Computed values

[PBEsol] B1 magnesium oxide, (111) in-plane biaxial strain of -3.6%: lattice constant a = 4.134 Å, density = 3.795 g/cm³, mean distance to the nearest neighbour = 2.067 Å, shortest distance from O to its first shell of neighbours = 2.067 Å, longest distance from O to its first shell of neighbours = 2.067 Å, strain normal to the (111) plane = 1.261 % [measured: unstrained MgO (Fm-3m): density = 3.58 g/cm³ (Irtran 5); unstrained MgO (periclase, Fm-3m): a = 4.2 Å (fully sintered)]
[PBEsol] rhombohedral ordered Sc₀.₅In₀.₅N [R3̄m]: lattice constant a = 3.237 Å, lattice constant c = 31.41 Å, density = 6.564 g/cm³, mean distance to the nearest neighbour = 2.268 Å
[PBEsol] 2H-SiC [P63mc]: lattice constant a = 3.074 Å, lattice constant c = 5.045 Å, density = 3.225 g/cm³, mean distance to the nearest neighbour = 1.882 Å, shortest distance from Si to its first shell of neighbours = 1.882 Å, longest distance from Si to its first shell of neighbours = 1.896 Å [measured: a = 3.08 Å (2H, approximate value), density = 3.2 g/cm³ (2H wurtzite, single crystal, X-ray density, X-ray diffraction)]
[PBEsol] ZrTi2NbN4 [P4mm]: lattice constant a = 3.081 Å, lattice constant c = 8.685 Å, density = 6.767 g/cm³, mean distance to the nearest neighbour = 2.103 Å
[PBEsol] Pb [Fm-3m], at 2 GPa: lattice constant a = 4.873 Å, density = 11.89 g/cm³, mean distance to the nearest neighbour = 3.446 Å, shortest distance from Pb to its first shell of neighbours = 3.446 Å, longest distance from Pb to its first shell of neighbours = 3.446 Å, change in volume = -3.732 % [measured: Pb (cubic close-packed, Fm-3m) at ambient pressure: density = 11.3 g/cm³; Pb (fcc, Fm-3m) at ambient pressure: a = 4.949 Å]
[PBEsol] rutile tin dioxide, 6 GPa: lattice constant a = 4.715 Å, lattice constant c = 3.200 Å, density = 7.036 g/cm³, mean distance to the nearest neighbour = 2.039 Å, shortest distance from O to its first shell of neighbours = 2.039 Å, longest distance from O to its first shell of neighbours = 2.058 Å [measured: SnO2 (cassiterite, P42/mnm) at ambient pressure: density = 6.99 g/cm³ (gem-quality mineral); SnO2 (rutile, P42/mnm) at ambient pressure: a = 4.74, c = 3.188 Å]
[PBEsol] B2 CaHg: lattice constant a = 3.718 Å, density = 7.774 g/cm³, mean distance to the nearest neighbour = 3.220 Å [measured: a = 3.75 Å (cubic)]
[PBEsol] trigonal Ta₂NbCN₂ [P3m1]: lattice constant a = 2.959 Å, lattice constant c = 8.570 Å, density = 12.64 g/cm³, mean distance to the nearest neighbour = 2.210 Å
[PBEsol] rhombohedral Li₃Ga₂ [R3̄m]: lattice constant a = 4.306 Å, lattice constant c = 13.68 Å, density = 3.634 g/cm³, mean distance to the nearest neighbour = 2.638 Å, shortest distance from Li to its first shell of neighbours = 2.630 Å, longest distance from Li to its first shell of neighbours = 3.147 Å [measured: a = 4.367, c = 13.896 Å (diffraction)]
[PBEsol] CsCl-type TiRu, 9 GPa: lattice constant a = 3.008 Å, density = 9.083 g/cm³, mean distance to the nearest neighbour = 2.605 Å, shortest distance from Ti to its first shell of neighbours = 2.605 Å, longest distance from Ti to its first shell of neighbours = 2.605 Å, change in volume = -3.490 % [measured: TiRu (B2, Pm-3m) at ambient pressure: a = 3.067 Å]
[PBEsol] hexagonal rhenium diboride, 12 GPa: lattice constant a = 2.857 Å, lattice constant c = 7.392 Å, density = 13.21 g/cm³, mean distance to the nearest neighbour = 1.932 Å, shortest distance from Re to its first shell of neighbours = 2.204 Å, longest distance from Re to its first shell of neighbours = 2.224 Å [measured: ReB2 (P63/mmc) at ambient pressure: a = 2.899, c = 7.475 Å (powder, 300 K, X-ray diffraction); ReB2 (hexagonal, P63/mmc) at ambient pressure: density = 12.68 g/cm³ (theoretical density)]
[PBEsol] cubic Li₂AuSn [F4̄3m]: lattice constant a = 6.436 Å, density = 8.211 g/cm³, mean distance to the nearest neighbour = 2.787 Å [measured: a = 6.438 Å (diffraction)]